## niobium oxide (NbO$_{2}$) [I4$_{1}$/amd, no. 141]
PBE+D3(BJ)-ATM results
V/N: 11.8 Å3/atom
experiment: NbO2 (I41/a): volume 11.68 Å³/atom (diffraction)

## MgGeO$_{3}$ [R32, no. 155], 2 GPa
HSE06@PBE results
calculated energy gap: 4.55 eV
experiment: MgGeO3 (Pbca) at ambient pressure: optical gap 5.68 eV (polycrystal, 295 K, diffuse reflectance)

## intermetallic Co$_{3}$Ni$_{4}$Cu [P3m1, no. 156]
DFT (PBEsol) results
V/N: 10.5 Å3/atom

## ScBN$_{2}$ [P4/mmm, no. 123]
DFT (PBE) results
compression modulus: 201 GPa

## ruthenium palladium titanium silicide (RuPdTiSi$_{6}$) [P3m1, no. 156]
DFT-LDA results
E$_{form}$: -0.34 eV per atom

## Ba2Na2CS [P-6m2]
r2SCAN+rVV10 results
calculated energy gap: 0.52 eV

## In$_{2}$PAs [I$\bar{4}$2d, no. 122], +1.5% strain along the [001] axis, no transverse cell relaxation
hybrid DFT (HSE06) results
calculated energy gap: 0.55 eV

## PbZrO3 [Amm2]
DFT-LDA results
remark: doubtful: it includes the strain energy of another functional's geometry
E$_{form}$: -2.77 eV per atom

## potassium iron arsenide (KFe$_{2}$As$_{2}$) [I4/mmm, no. 139]
rev-vdW-DF2 results
net magnetic moment μ: 0.30 μB per atom

## gallium aluminum arsenide (Ga$_{2}$AlAs$_{3}$) [I$\bar{4}$m2, no. 119], +3% isotropic strain within the (001) plane
DFT (PBE) results
strain energy per atom: 12.95 meV per atom
⟨σ$_{∥}$⟩ (tension positive): 2.873 GPa

## indium beryllium phosphide (InBeP) [P4/nmm, no. 129]
DFT-LDA results
density of electronic states g(E) within roughly 0.2 eV on either side of the Fermi level: 0.220 states/eV per atom

## corundum-type Ta$_{2}$Mg$_{4}$O$_{9}$, (11$\bar{2}$0) in-plane biaxial strain of +2.4%, no out-of-plane cell relaxation
DFT (PBEsol) results
calculated minimum direct energy gap: 4.212 eV